DFT results

Formula; Space group; Functional; Result; measured
orthorhombic LaCrAl₄; Pmma; r²SCAN; "magnitude of e²qQ/h at the Cr site 9.54 MHz; highest Cr NQR frequency 4.79 MHz"; -
YAgAs2; Pnma; r²SCAN; "Re(ε) at 633 nm 12; absorptive part ε_2 of the complex permittivity for 633 nm light 19"; -
monoclinic Ba₂YNpS₆; P2₁/c; r2SCAN+rVV10; energy separation to the next valence band of the same spin 0.00 eV; -
tetragonal CaCo₄Ge₆; I-42m; r²SCAN; atomic volume 15.0 Å³/atom; -
h-GaTe; -; r2SCAN+rVV10; centroid of the occupied Te 5p PDOS (E_VBM = 0) -3.11 eV; -
trigonal K₂NpBr₆; P-31m; r2SCAN+rVV10; "magnitude of e²qQ/h at the Br site 80.3 MHz; highest Br NQR frequency 40.2 MHz"; -
LaZnGa3; I-4m2; r²SCAN; "d_NN(Ga–Ga) 2.48 angstrom; minimum zinc–gallium bond distance d_min 2.57 angstrom; minimum lanthanum–gallium bond distance d_min 3.32 angstrom"; -
rhombohedral Rb₄CdCl₆; R-3c; r2SCAN+rVV10 shifted to the HSE06 gap; "long-wavelength index of refraction 1.64; electronic contribution to the dielectric constant 2.67; index of refraction n for 589 nm light 1.66; Δn(λ → ∞) 0.006; Δn(589 nm) 0.006; Abbe no. 45"; refractive index = 1.58 (at 589 nm)
cubic RhPdCuGa; F-43m; r²SCAN; DOS at the Fermi level 0.19 per eV per atom; -
monoclinic KTcBr₃; C2/m; r2SCAN+rVV10; formation energy per atom -1.04 eV/atom; -
rhombohedral Sc₂CoNi₃; R-3m; r²SCAN; "Re(ε) at 633 nm -9.3; absorptive part ε_2 of the complex permittivity for 633 nm light 25"; -
monoclinic Sr₂ZnGe₂; C2/m; r²SCAN; "3d orbital population per Zn atom (occupied states) 10; normalized first moment of the occupied Zn 3d projected density of states about E_F -7.82 eV; 4s orbital population per Ge atom (occupied states) 1.7; normalized first moment of the occupied Ge 4s projected density of states about E_F -8.58 eV; 4p orbital population per Ge atom (occupied states) 3.8; normalized first moment of the occupied Ge 4p projected density of states about E_F -2.42 eV"; -
triclinic C₁₇H₁₆Cl₃N₃O; P-1; r2SCAN+rVV10; atomic volume 10.5 Å³/atom; -
tetragonal K₂CaMgBi₂; P-4m2; HSE; calculated bandgap 1.20 eV; -
tetragonal MoMnCo₂; P4/mmm; r²SCAN; DOS at the Fermi level 0.69 per eV per atom; -
orthorhombic MnPtGe; Pnma; r²SCAN; net magnetic moment μ 0.00 μB per atom; MnPtGe (P-62c): saturation moment per atom = 1.1 μB (powder, 1.8 K, SQUID magnetometry)